{"formula": "TiW2(0 1 0) surface", "sg": "#65", "case": "20.2 Å thick", "xc": "EAM (force field)", "specific surface energy [J m-2]": 1.84}
{"formula": "AlAsGeSe", "sg": "#123", "case": "neutral As_{Ge} center, 32-atom cell, μi = μi(pure element)", "xc": "PBE", "formation enthalpy [eV]": 0.49}
{"formula": "hexagonal close-packed Re(11-20) surface", "case": "6.9 Å thick", "xc": "r²SCAN+SOC", "electron work function [eV]": 4.71, "lab value": "work function = 5.08 eV (single crystal, (11-20) face, clean surface, field emission)"}
{"formula": "As2SSeBr2", "sg": "P21/m", "xc": "PBE+D3(BJ)", "average distance between Br and its 2 nearest neighbours [Å]": 2.795}
{"formula": "Al6AsP3Sb2(1 0 0) surface", "sg": "#5", "case": "12.3 Å thick", "xc": "PBE", "electron affinity χ [eV]": 4.31}
{"formula": "BaSrF2I2", "sg": "Imma", "xc": "PET-MAD-S 1.6 (machine-learned potential)", "remark": "doubtful: it relaxed to a cell whose proportions differ from the given one's by over 8%", "G_Hill [GPa]": 15.87, "Hill-averaged Young's modulus [GPa]": 39.79, "highest zone-center phonon frequency of the computed cell [1/cm]": 287.5, "BaFI–SrFI mixing energy (P4/nmm endmembers as reference) [meV/atom]": 11.80, "VRH Poisson's ratio": 0.254, "vL (polycrystal) [km/s]": 3.081}
{"formula": "rocksalt ClLi(1 1 0) surface", "sg": "#225", "case": "12.6 Å thick", "xc": "LDA", "specific surface energy [J m-2]": 0.47}
{"formula": "Al2AsGa2Sb3(11-20) surface", "sg": "#160", "case": "8.7 Å thick", "xc": "PBE", "specific surface energy [J m-2]": 0.46}
{"formula": "N2OSiTi", "sg": "#1", "case": "neutral V_{Ti} center, periodic cell with 30 atoms", "xc": "LDA", "mean radial displacement of the defect's first coordination shell (positive outward) [Å]": 0.233, "largest atomic shift in the host crystal [Å]": 0.785}
{"formula": "CuZn(11-20) surface", "sg": "#166", "case": "6.5 Å thick", "xc": "PBEsol", "electron work function [eV]": 4.04}
{"formula": "BN", "sg": "F-43m", "xc": "PBEsol", "K0 [GPa]": 386, "lab value": "bulk modulus = 400 GPa (zinc blende, Brillouin scattering)"}
{"formula": "zincblende GaSb(1 1 0) surface", "case": "10.8 Å thick", "xc": "rev-vdW-DF2", "ionisation energy [eV]": 4.63, "lab value": "ionisation energy = 4.76 eV (single crystal, (110) face, photoelectric threshold)"}
{"formula": "AuPd(1 1 0) surface", "sg": "#129", "case": "6.1 Å thick", "xc": "PBE", "electron work function [eV]": 5.19}
{"formula": "Bi2S2Sb2Se3Te", "sg": "#6", "case": "two-dimensional crystal, number of layers: 2", "xc": "MACE-MPA-0+D3(BJ) (machine-learned potential)", "cleavage energy Ecl [J m-2]": 0.37}
{"formula": "NbO8W2", "sg": "#38", "xc": "PBE", "computed energy band gap [eV]": 0.00}
{"formula": "AlO3Sc", "sg": "#161", "case": "Mg_{Sc} center, 1/8 substitution", "xc": "PBEsol", "remark": "doubtful", "cell spin magnetic moment [μ_B]": 0.924}